With GGA-PBEsol, we obtain for Cu4SnPbS6 (space group Cm) a Debye temperature ΘD from the average sound velocity of 254.3 K.

With GGA-PBEsol, we obtain for Cd₂HgMgS₄ (space group Pmm2) a calculated lowest direct bandgap of 0.945 eV.

Calculations on TiRu₂Al₃ (space group P4/mmm) with vdW-DF-cx yield a mean atomic volume of 14 Å3/atom.

With LAK, we obtain for Ga₂AlN₂P (space group P3m1) an electronic DOS in a window of about ±0.2 eV centered on the Fermi energy of 0.046 states/eV per atom.

Calculations on Ga₂AlPAs₂ (space group I4̄m2) with GFN1-xTB (tight binding) yield a Hill-averaged shear modulus GH of 31.35 GPa, a Young's modulus (Voigt–Reuss–Hill average) of 80.47 GPa, an elastic modulus C11 of 110.2 GPa, an elastic modulus C12 of 29.33 GPa, an elastic modulus C13 of 47.14 GPa and an elastic modulus C33 of 89.74 GPa.

Calculations on CdBe₃SeTe₃ (space group Amm2) with PBEsol+D3(BJ) yield a mean atomic volume of 23 Å3/atom.

Calculations on CaB2SiO6 (space group R-3) with vdW-DF-cx (remark: doubtful: it includes the strain energy of another functional's geometry) yield an E_form of -2.9 eV/atom.

Calculations on MgCd₂ZnSSe₃ (space group Pm) with GGA-PBEsol yield a transverse elastic wave velocity in the polycrystal of 1.937 km s⁻¹ and a Debye temperature ΘD from the average sound velocity of 221.1 K.

With PET-OMat-S (machine-learned potential), we obtain for LuCoIrGe₂ (space group I4̄m2) (+1.5% biaxial strain parallel to (001)) (remark: without LO-TO splitting) a highest-frequency Γ mode without LO–TO splitting of 290 1/cm.

Calculations on P (space group P-3m1) with r²SCAN yield a calculated Eg of 0.2 eV. In the lab, P (black phosphorus, Cmce) shows a band gap of 0.3 eV (bulk).

With r²SCAN, we obtain for Hf₂O (space group P3̄m1) a bulk modulus K of 193 GPa.

With r²SCAN, we obtain for YGaAl₃N₅ (space group Imm2) (+0.5% biaxial strain parallel to (100)) a mean atomic volume of 12 Å3/atom.

With r²SCAN, we obtain for Mg2YPt2 (space group I4/mmm) (remark: without LO-TO splitting) a highest-frequency Γ mode without LO–TO splitting of 360 1/cm.

With BLYP, we obtain for Mg3TaPd4 (space group P4/mmm) (remark: doubtful: it includes the strain energy of another functional's geometry) an E_form of -0.6 eV/atom.

Calculations on PtGeSi (space group P4/nmm) with MS2 (remark: doubtful: it includes the strain energy of another functional's geometry) yield an E_form of -0.3 eV/atom.

With r²SCAN, we obtain for LaCuGe₂ (space group R3̄m) an electronic DOS in a window of about ±0.2 eV centered on the Fermi energy of 0.261 states/eV per atom, an average vF of 4.558 10⁵ m/s, a directionally averaged resistivity–mean free path product of 37.40 10⁻¹⁶ Ω m², a ρ0λ within the basal plane of 31.95 10⁻¹⁶ Ω m² and a (ρλ)_c of 56.77 10⁻¹⁶ Ω m².

With optPBE-vdW, we obtain for W2P3 (space group P-6m2) a mean atomic volume of 16 Å3/atom.

Calculations on Cu₂ZnSiS₂Se₂ (space group Fmm2) (pressure: 2 GPa) with TASK yield a calculated Eg of 2.0 eV.

Calculations on HfO2 (space group P42/nmc) (-3.6% biaxial strain in the (001) plane) with WC yield a calculated lowest direct bandgap of 4.785 eV. Measurements on unstrained HfO2 (phase not stated) find a smallest direct gap of 5.9 eV.

Calculations on NiGe₃Se₂Te₂ (space group Cm) with HISS (remark: doubtful: it relaxed to a cell whose proportions differ from the given one's by over 8%) yield a calculated lowest direct bandgap of 0.850 eV.

With HISS, we obtain for Ba₂Sn₃O₈ (space group C2/m) a mean atomic volume of 16 Å3/atom.

With OFR2, we obtain for Y2Pd2Ge (space group Immm) a mean atomic volume of 20 Å3/atom.

Calculations on SrCuBr₄ (space group I4/mcm) with SevenNet-l3i5 (machine-learned potential) yield an E_form of -1.2 eV/atom.

Calculations on SrMgNBr (space group R3̄m) with PET-MAD-S 1.6+D3(BJ) (machine-learned potential) yield a Hill-averaged shear modulus GH of 39.23 GPa, a Young's modulus (Voigt–Reuss–Hill average) of 97.36 GPa, an elastic modulus C11 of 121.5 GPa, an elastic modulus C12 of 41.49 GPa, an elastic modulus C13 of 26.37 GPa and an elastic modulus C33 of 132.2 GPa.

Calculations on Cu4As (space group I4/m) with HSE yield a mean atomic volume of 13 Å3/atom.

With r²SCAN, we obtain for ScAlBi₂O₆ (space group Cm) an ε(0) of 23.

Calculations on CrRh₃ (space group Pm3̄m) with r²SCAN yield an electronic DOS in a window of about ±0.2 eV centered on the Fermi energy of 1.008 states/eV per atom, an average vF of 4.821 10⁵ m/s, an electron spin polarization in an energy window around EF of 22.72 % and a largest on-site spin moment of 2.866 Bohr magnetons.

Calculations on LaAgO₂ (space group P6₃/mmc) with HISS yield a calculated lowest direct bandgap of 4.716 eV.

Calculations on orthorhombic yttrium indium oxide (pressure: 3 GPa) with HSE yield a mean atomic volume of 13 Å3/atom. In experiments on YInO3 (P63cm) at ambient pressure, the volume is 13.86 Å³/atom (diffraction).

With HSE, we obtain for MgLaPdSi₂ (space group I4̄m2) an E_form of -0.9 eV/atom.

With GGA-PBEsol, we obtain for Li₂Ga₂STe₃ (space group C2) (remark: without LO-TO splitting) a highest-frequency Γ mode without LO–TO splitting of 373 1/cm.

With DD-r2SCANH, we obtain for MgH4O2Cl2 (space group C2/m) a calculated lowest direct bandgap of 9.215 eV.